With DFT (r2SCAN), we obtain for a neutral Hf vacancy (site 1 of 3) in Hf5CrN6 [P2/m] (24-atom cell) an electronic DOS in a window of about ±0.4 eV centered on the Fermi energy of 0.256 states/eV per atom, a spin polarization around the Fermi energy of 1.30 %, a total magnetization of the cell of 4.89 Bohr magnetons and a largest single-site spin moment (m_max) of 2.380 Bohr magnetons.

Calculations on Ca2Ag3AlSn4 [P-4m2] with DFT (r2SCAN) yield a length of lattice vector a of 4.422 Å and a lattice constant c of 12.33 Å.

With MACE-MPA-0 (machine-learned potential), we obtain for a substitutional Ir impurity at the Mg site (Ir_Mg) in tetragonal MgC2 [P4_2/mnm] (substituted fraction x = 1/16) a substitution energy of 2.6 eV.

With HSE06+D3(BJ), we obtain for a 2D sheet of trigonal Nb3TeI7 [P3m1] (thickness of 3 layers) (remark: doubtful) an electron affinity of 3.8 eV.

Calculations on a substitutional Ga impurity at the Cd site (Ga_Cd) (site 2 of 2) in trigonal Cd2ZnSe3 [P3m1] (substituted fraction x = 1/8) with r2SCAN+D3(BJ)-ATM yield a theoretical width of the largest electronic gap close to EF of 1.007 eV and a theoretical energy gap between occupied and unoccupied states of 0.000 eV. In the lab, undoped Cd2ZnSe3 (alloy, P63mc) shows a band gap of 1.99 eV (295 K, photoluminescence).

With DFT (r2SCAN), we obtain for neutral interstitial Mg (Mg_i) in tetragonal Ca2MgPt7P3 [I-4m2] (26 atoms per supercell) a greatest distance moved by any host atom of 0.191 Å.

Calculations on a substitutional Cd impurity at the Hg site (Cd_Hg) (3-fold site) in orthorhombic BaHgSe2 [Pmc2_1] (25% Cd doping) with GW (G₀W₀@PBE) yield a theoretical width of the largest electronic gap close to EF of 1.798 eV and a theoretical energy gap between occupied and unoccupied states of 1.798 eV. When undoped BaHgSe2 (Pmc21) is measured, the band gap is 1.56 eV (optical diffuse reflectance spectroscopy).

With hybrid DFT (HSE06), we obtain for tetragonal Ir5Rh4Co [P4/mmm] a magnetic moment of 0.2 μB/atom.

Calculations on tetragonal Ba9Ga4 [I4/m] with MACE-MPA-0 (machine-learned potential) yield a C11 of 20.76 GPa, a C12 of 12.66 GPa, a C13 of 12.53 GPa, a C33 of 26.07 GPa and a C44 of 9.46 GPa.

With PET-OMAD-S (machine-learned potential), we obtain for a neutral vacancy on the Ge sublattice (V_Ge) (site 9 of 11) in orthorhombic SnGe15 [Amm2] (supercell of 32 atoms, under tin-rich conditions) a formation enthalpy of 2.2 eV.

With r2SCAN+D3(BJ), we obtain for monoclinic Hf4SeS3Te4 [Cm] a mixing energy relative to HfSTe and HfSeTe in the P2/m structure of 1.123 meV atom⁻¹.

With DFT (r2SCAN), we obtain for a substitutional Ru impurity at the Co site (Ru_Co) in cubic V3Co [Pm-3n] (substituted fraction x = 1/8) a substitution energy of -0.4 eV.